Simulation summary

GGA-PBEsol predicts that CdLaCuGa2 (I-4m2) has a lowest optical phonon at the zone centre (negative if imaginary) of 58.14 cm⁻¹, a resistivity from phonons at 300 K (in the basal plane) of 16.87 μΩ cm, a resistivity from phonons at 300 K (along c) of 12.20 μΩ cm, an electron-phonon coupling constant λ of 0.354 and an electrons' mean free path at 300 K of 10.08 nm.
PET-OMat-S (machine-learned potential) predicts that Zr$_3$Hf$_2$TiGe$_2$Si (Amm2, No. 38) has a shear modulus (Hill average) of 67.18 GPa, a Young's modulus (Hill average) of 170.8 GPa, a highest zone-centre vibration of the computed cell of 418.4 cm⁻¹, an energy of mixing from Zr3Ti3Ge2Si and Zr3Hf3Ge2Si in the P-62m structure of 3.914 meV/atom, a Poisson's ratio (Hill average) of 0.272 and a longitudinal speed of sound in a polycrystal of 5.117 km/s.
MACE-MPA-0 (machine-learned potential) gives Ga2Al2TeS3Se2 (P1) a lowest optical phonon at the zone centre (negative if imaginary) of 61.13 cm⁻¹.
TASK gives Al$_3$As$_2$Sb (P6$_3$mc, No. 186) a hole mass (harmonic mean over directions) of 0.325 m_e.
GGA-PBEsol predicts that LaRuCuB$_2$ (I-4m2, No. 119) has a formation energy of -0.25 eV per atom.
SCAN predicts that Au4AgIn (C2/m) (+1.6% uniaxial strain along [001]) has a density of states within about 0.2 eV of the Fermi level of 0.308 states/eV per atom.
SOGGA11 predicts that Zn$_5$Si (P-62m, No. 189) (at the lattice parameters of Cu$_5$Si) has a calculated band gap of 0.00 eV.
GGA-PBEsol gives FrTl$_2$NbSe$_2$S$_2$ (Fmm2, No. 42) a mean electron effective mass of 0.55 electron masses.
SevenNet-0 (machine-learned potential) gives CaCd3Zn (I4mm) an elastic constant C44 of 12.54 GPa and a Poisson's ratio (Hill average) of 0.412.
DFT-LDA gives Mg$_3$Cd$_2$HgSe$_6$ (P3m1, No. 156) (remark: doubtful: it includes the strain energy of another functional's geometry) a formation energy of -0.82 eV per atom.
HSE06 hybrid DFT predicts that Mn2CoNi9 (P-3m1) has a formation energy of -0.22 eV per atom.
PET-OMat-S (machine-learned potential) predicts that ordered Ti$_2$BiSb$_{2.5}$As$_{0.5}$ (Amm2, No. 38) has a lowest optical phonon at the zone centre (negative if imaginary) of 63.34 cm⁻¹.
r2SCAN meta-GGA gives V$_2$PdCu (P4/mmm, No. 123) a density of 8.575 g/cm³, a mean distance to the nearest neighbour of 2.618 Å, a lattice constant a of 2.622 Å, a lattice constant c of 7.660 Å and a mean distance from the Pd site to its 12 nearest neighbours of 2.684 Å.
MACE-MPA-0+D3(BJ) (machine-learned potential) gives Mg$_3$Al$_2$O$_6$ (R3m, No. 160) (remark: without LO-TO splitting) a highest zone-center phonon frequency of 665 cm⁻¹.
PET-OMat-S (machine-learned potential) predicts that Ni$_2$PdCu$_3$P$_6$ (R-3, No. 148) has a volume of 14.1 Å³ per atom.
GGA-PBEsol gives NaFeO$_6$Cl (P312, No. 149) (remark: without LO-TO splitting) a highest zone-center phonon frequency of 784 cm⁻¹.
r2SCAN meta-GGA gives MgZrAuZn (F-43m, No. 216) a formation energy of -0.47 eV per atom.
HSE12s gives Sc2Ge (P4/nmm) (on the lattice of Ti2Ge) a calculated band gap of 0.00 eV.
r2SCAN meta-GGA gives ordered CdS$_{0.2}$Se$_{0.6}$Te$_{0.2}$ (R3m, No. 160) (uniaxial strain ∥ [11-20]: +1.2%) a mean transverse strain of -0.428 %.
PET-OMat-S (machine-learned potential) gives Cu$_3$AgBr$_4$ (P-43m, No. 215) a formation energy of -0.37 eV per atom.
r2SCAN meta-GGA predicts that KTlI$_2$ (R3m, No. 160) (at the lattice parameters of RbTlI$_2$) has a mean distance to the nearest neighbour of 3.603 Å and a mean distance from the K site to its 6 nearest neighbours of 3.648 Å.
r2SCAN meta-GGA gives Sb2Se3 (R-3c) (remark: without LO-TO splitting) a highest zone-center phonon frequency of 207 cm⁻¹. Measurements on Sb2Se3 (Pnma) find a highest zone-centre phonon of 213 cm⁻¹ (at 300 K, by Raman spectroscopy, on a single crystal).
SCAN+rVV10 predicts that Ge$_3$S$_5$Se (Cm, No. 8) (biaxial ε$_∥$ = +1%, (001) plane) has a calculated smallest direct gap of 0.460 eV.
GGA-PBEsol predicts that Cs2SrSn2Se3S (Cm) (remark: doubtful) has a hole mass (harmonic mean over directions) of 0.573 m_e.